Computed values

[LDA] w-boron nitride, at 8 GPa (remark: without LO-TO splitting): highest optical phonon frequency at Γ = 1148 1/cm; vs experiment: BN (hexagonal, AA' stacking, P63/mmc) at ambient pressure: highest zone-centre phonon = 1367 cm⁻¹ (infrared spectroscopy)
[SevenNet-l3i5 (machine-learned potential)] monoclinic PdCo3GeSi3 (space group Pm, no. 6): V/N = 12.9 Å3/atom
[PBEsol] trigonal ordered Ga0.75Al0.25N (space group P3m1, no. 156), +1.6% uniaxial strain along [0001]: mh* (harmonic average over directions) = 0.504 mₑ, strain energy = 3.002 meV atom⁻¹, uniaxial tensile stress (negative in compression) = 5.548 GPa
[PBEsol] orthorhombic TiNbSi4 (space group F222, no. 22), -0.8% uniaxial strain along [100]: a = 4.739 angstrom, b-axis length = 8.249 angstrom, lattice parameter c = 8.600 angstrom, theoretical density = 5.001 g cm⁻³, mean NN distance = 2.534 angstrom, minimum distance from Si to its nearest neighbors = 2.517 angstrom
[PBEsol] rhombohedral ordered HgSe0.5Te0.5 (space group R3m, no. 160): GH = 13.79 GPa, modulus of elasticity (Hill average) = 37.60 GPa, C11 = 68.59 GPa, C12 = 36.03 GPa, C13 = 31.92 GPa, C33 = 74.87 GPa
[PET-OMAD-S+D3(BJ) (machine-learned potential)] trigonal In2AlSb3 (space group P3m1, no. 156): V/N = 31.5 Å3/atom
[HSE06@PBE] wurtzite aluminum antimonide (space group P6_3mc, no. 186), +1% biaxial strain in the (11-20) plane: theoretical bandgap = 1.54 eV; vs experiment: unstrained AlSb (phase not stated): band gap = 1.6 eV (indirect, conduction minimum at X)
[rev-vdW-DF2] tetragonal PbZnO2 (space group P4mm, no. 99), -1.2% uniaxial strain along [110]: theoretical bandgap = 1.50 eV
[vdW-DF] trigonal selenium: theoretical minimum direct energy gap = 0.855 eV; vs experiment: smallest direct gap = 1.95 eV (at an unstated temperature)
[rSCAN] MnVC2 (space group P-6m2) (remark: doubtful): mean Fermi speed = 2.535 10⁵ m/s
[PET-OMat-S (machine-learned potential)] rhombohedral Lu2Zn17 (space group R-3m, no. 166): V/N = 15.9 Å3/atom; vs experiment: volume = 15.85 Å³/atom (diffraction)
[r²SCAN] trigonal FeCoNi2 (space group P-3m1, no. 164): V/N = 10.9 Å3/atom
[PBE] B1 magnesium oxide, +1.5% uniaxial strain along [111]: me* = 0.34 mₑ
[HSE06@PBE] wurtzite BeS (space group P63mc): theoretical bandgap = 4.59 eV; vs experiment: BeS (F-43m): band gap = 5.5 eV
[PBE] MgMnS2 (space group P-4m2): me* = 1.71 mₑ
[PBE] hexagonal silver oxide (space group P-3m1, no. 164): theoretical density = 8.730 g cm⁻³, mean NN distance = 2.339 angstrom, a = 3.195 angstrom, lattice parameter c = 4.985 angstrom, ⟨dNN⟩ (O site, 6-fold coordination) = 2.339 angstrom; vs experiment: a = 3.072, c = 4.941 Å (anti-CdI2 type, high-temperature/high-pressure form); Ag2O (Pn-3m): density = 7200 kg/m³, or 7.2 g/cm³